DFT results

## rhombohedral MgPd(CN)2 (space group R-3m)
r²SCAN results
volume: 12.3 Å³/atom

## orthorhombic Ba3Zr2O5(O2)2 (space group Cmce)
r2SCAN+rVV10 results
volume: 14.6 Å³/atom

## monoclinic SrMoO3 (strontium molybdate(IV)) (space group P21/m)
r2SCAN+U results
volume: 12.8 Å³/atom

## orthorhombic SrAsCl (space group Pnma)
PBE results
volume: 27.3 Å³/atom

## orthorhombic NaLi2AuO2 (space group Pnnm)
r2SCANh results
volume: 12.1 Å³/atom

## monoclinic Co2Fe3O6 (space group C2/m)
r²SCAN results
volume: 10.1 Å³/atom

## tetragonal Mg2Pt2Sn (space group P4/mbm)
r²SCAN results
volume: 17.7 Å³/atom

## GaI3 (space group C2/m)
r2SCAN+D4 results
volume: 44.8 Å³/atom
measured: GaI3 (P21/c): volume = 41.08 Å³/atom (diffraction)